First-principles data

| Crystal | Space group | Case | Method | Remark | Result | experimental value |
|---|---|---|---|---|---|---|
| Cd₅S₂Se₂Te | I4̄m2, No. 119 | - | PBEsol+D3 | - | E_form -0.52 eV/atom | - |
| K4Cd2CS2 | P4/mmm | - | revPBE | - | density of states N(E) averaged over approximately E_F ± 0.2 eV 0.572 states/eV per atom | - |
| Pb2Si3C4Ge | R3m | on the lattice of Sn2Si3C4Ge | rev-vdW-DF2 | - | density of states N(E) averaged over approximately E_F ± 0.2 eV 0.200 states/eV per atom | - |
| zinc-blende AlAs | F-43m | - | GGA-PBEsol | - | mean atomic volume 22.9 Å3/atom | volume = 22.67 Å³/atom (diffraction) |
| rutile HfO₂ | - | at a pressure of 6 GPa | HSE06@PBE | - | calculated band-gap energy 5.82 eV | HfO2 (phase not stated) at ambient pressure: band gap = 5.78 eV |
| AuPt | P6̄m2, No. 187 | - | EAM (force field) | - | Debye temperature derived from elastic moduli 180.4 K | - |
| Ga₂IrLi | Fm3̄m, No. 225 | - | r²SCAN | - | density of states N(E) averaged over approximately E_F ± 0.2 eV 0.357 states/eV per atom; mean Fermi speed 8.764 10⁵ m/s | - |
| Sc3AlN4 | P4/mmm | - | r²SCAN | without LO-TO splitting | highest Γ-point phonon frequency 773 cm-1 | - |
| Co₄NiRu₃ | Amm2, No. 38 | - | PW91 | - | density of states N(E) averaged over approximately E_F ± 0.2 eV 1.176 states/eV per atom; spin polarisation of the electronic states near the Fermi level -3.36 %; largest atomic spin magnetic moment 1.459 μ_B | - |
| AlB₃N₄ | Imm2, No. 44 | - | PBE+D3(BJ) | - | m_e* 0.67 m_e | - |
| HgBe2SeTe2 | I-4m2 | - | WC | doubtful | G_VRH 27.72 GPa; aggregate Young's modulus Y (VRH) 73.07 GPa; elastic stiffness constant C11 106.0 GPa; elastic stiffness constant C12 37.97 GPa; elastic stiffness constant C13 55.63 GPa; elastic stiffness constant C33 91.43 GPa | - |
| CuAu-I AlAs₂Ga | - | - | MS2 | - | mean atomic volume 22.7 Å3/atom | - |